CuCd2(PO4)2 (P-1): calculated and measured properties

Volume: calculated: r2SCAN+D3(BJ)-ATM 12.5 Å³/atom; r2SCAN+U 12.63 Å³/atom; HSE 12.84 Å³/atom; r²SCAN 12.64 Å³/atom; GGA-PBEsol 12.64 Å³/atom; GGA-PBE 13.28 Å³/atom; SevenNet-l3i5 (machine-learned potential) 13.28 Å³/atom | expt.: 12.51 Å³/atom (295 K, diffraction)